Simulation summary

With rVV10, we obtain for FeGe2 in I4/mcm (+3% uniaxial strain along [100]) a net magnetization of 0.41 μB/atom.
With r2SCAN+SOC, we obtain for titanium (Ti) in Fd-3m, cubic a net magnetization of 1.16 μB/atom.
Calculations on CrPt$_{4}$Au$_{3}$ in I4/mmm, tetragonal with r2SCAN yield a net magnetization of 0.44 μB/atom.
With PBEsol+SOC, we obtain for Heusler FeCo$_{2}$Ga a net magnetization of 1.24 μB/atom. Experiment gives it a saturation moment per atom of 1.26 μB.
Calculations on V3RhGaTe8 in R3m with HSE06 yield a net magnetization of 0.19 μB/atom.
Calculations on TiHf$_{2}$VO$_{8}$ in C222, orthorhombic ((100)-plane biaxial strain: -2%) with HSE12 yield a net magnetization of 0.08 μB/atom.
Calculations on Na3NiO2 in P42/mnm with rSCAN yield a net magnetization of 0.17 μB/atom.
With SCAN, we obtain for PbTi$_{2}$RuO$_{6}$ in Fm-3m, cubic (pressure: 8 GPa) (remark: doubtful: a missing or small moment may come from starting with too little spin, or none) a net magnetization of 0.00 μB/atom.
Calculations on UFe2Ge2 in I4/mmm with optPBE-vdW yield a net magnetization of 0.21 μB/atom.
Calculations on Cu$_{2}$FeAlO$_{4}$ in P-3m1, trigonal with HSE06 yield a net magnetization of 0.12 μB/atom.
With rev-vdW-DF2, we obtain for CuIn2S4 in P63mc a net magnetization of 0.02 μB/atom.
Calculations on CaCrMoO6 in Cm with r2SCAN yield a net magnetization of 0.22 μB/atom.
With HSE06, we obtain for MnCoAl in I4mm a net magnetization of 1.74 μB/atom.
Calculations on CuAgIrBr$_{6}$ in R3, rhombohedral ((0001) in-plane biaxial strain of +2.4%, no out-of-plane cell relaxation) with optPBE-vdW (remark: doubtful: the smearing may have much effect on the result) yield a net magnetization of 0.10 μB/atom.
Calculations on CrS in P63/mmc with PBEsol+SOC (remark: not the ground state) yield a net magnetization of 1.80 μB/atom.
Calculations on Ti$_{2}$Ag$_{3}$ in P4/nmm, tetragonal with SCAN+rVV10 yield a net magnetization of 0.14 μB/atom.